Simulation summary

Compound	Space group	System	Theory	Result	measured
B2 FeCo	No. 221	-	DFT (PBE)	cell volume per atom 11.5 Å³/atom	volume 11.66 Å³/atom (diffraction)
Ti3SiS8	No. 166	-	PET-OMAD-S (machine-learned potential)	formation enthalpy -1.13 eV atom⁻¹	-
YPt2InBi	No. 129	-	DFT (PBE)	DOS near E_F (about ±0.2 eV) 0.567 states/eV per atom	-
ordered In0.5Al0.5P	No. 156	biaxially strained by -1% in the (11-20) plane	PBE0@PBE	calculated E_g 2.72 eV	In0.5Al0.5P (alloy, F-43m): smallest direct gap 2.61 eV (film, 6e+17 carriers per cm³, p-type cladding layer in laser structure, photoreflectance)